Calculated properties

According to DFT (PBEsol), Cd substituting for Zn (site 2 of 5) in ZnS [Cm] (1 in 15) has a unit cell dimension a of 6.597 Å, a unit-cell parameter b of 3.808 Å, a lattice constant c of 15.74 Å, an average distance from the dopant site to its 4 nearest neighbors of 2.489 Å and a ΔV_atom/V_atom of 1.529 %.
At the PBE+D3(BJ) level, lanthanum tritelluride [Cmcm, #63] shows a unit cell dimension a of 4.382 Å, a unit-cell parameter b of 26.01 Å, a lattice constant c of 4.371 Å, a crystal density of 6.957 g/cm³, an avg. NN distance r_NN of 3.162 Å and an average layer spacing d_avg of 13.01 Å. In the lab, it shows a = 4.392, b = 26.245, c = 4.417 Å (powder XRD, on the paper's own axes) and a density of 6.88 g/cm³ (orthorhombic (pseudotetragonal)).
According to r²SCANh, a neutral O monovacancy (site 2 of 2) in CaPbMo2O8 [I-4, #82] (supercell size: 24 atoms) has a calculated maximum gap around the Fermi energy of 1.873 eV and a calculated energy gap between occupied and unoccupied states of 1.660 eV.
At the PET-OMat-S (machine-learned potential) level, a B-on-Si substitution (site 5 of 5) in Sn2GeSi5 [R3m, #160] (1/20 substitution) shows a substitution energy E_sub of 1.04 eV.